DFT results

When half-Heusler MgAuSn (space group F-43m) is calculated with PET-MAD-S 1.6 (machine-learned potential) (remark: without LO-TO splitting), the top zone-centre optical mode is 213 cm⁻¹.
We ran r2SCAN on ordered Cd₀.₅Hg₀.₅S₀.₅Te₀.₅ (space group R3m, No. 160) (remark: without LO-TO splitting) and found that its top zone-centre optical mode is 255 cm⁻¹.
When HfTi3Si8 (space group C222) is calculated with PET-MAD-S 1.6 (machine-learned potential) (remark: without LO-TO splitting), the top zone-centre optical mode is 406 cm⁻¹.
We ran r2SCAN on Cu₂O (space group Pn3̄m, No. 224) (+1.2% biaxial strain in the (110) plane) (remark: without LO-TO splitting) and found that its top zone-centre optical mode is 653 cm⁻¹. Experiment gives unstrained Cu2O (cuprite, Pn-3m) a highest zone-centre phonon of 605 cm⁻¹ (single crystal, infrared reflectance with Kramers-Kronig transformation).
We ran PET-OMat-S (machine-learned potential) on ZrNb₄VN₆ (space group P3m1, No. 156) (remark: without LO-TO splitting) and found that its top zone-centre optical mode is 551 cm⁻¹.
When t-Te (-4.5% uniaxial strain along [1-100], other dimensions held) is calculated with PET-OMat-S+D3(BJ) (machine-learned potential) (remark: without LO-TO splitting), the top zone-centre optical mode is 142 cm⁻¹. In the lab, unstrained Te (crystalline tellurium (helical chains), P3121) shows a highest zone-centre phonon of 144 cm⁻¹ (Raman spectroscopy).
We ran PET-OMat-S (machine-learned potential) on GeGa₂Te₄ (space group I4̄m2, No. 119) (remark: without LO-TO splitting) and found that its top zone-centre optical mode is 195 cm⁻¹.
When zincblende CdO (+1.5% biaxial strain in the (001) plane) is calculated with PBEsol (remark: without LO-TO splitting), the top zone-centre optical mode is 343 cm⁻¹. In the lab, unstrained CdO (rocksalt, Fm-3m) shows a highest zone-centre phonon of 262 cm⁻¹ (infrared measurements).